Ba3Er2P4S16 (space group Pbcn) by B3LYP => unit-cell parameter a 19.751 angstrom, length of lattice vector b 10.566 angstrom, c-axis length 12.917 angstrom; vs experiment: a = 19.078, b = 10.241, c = 12.568 Å (293 K, diffraction, on the paper's own axes)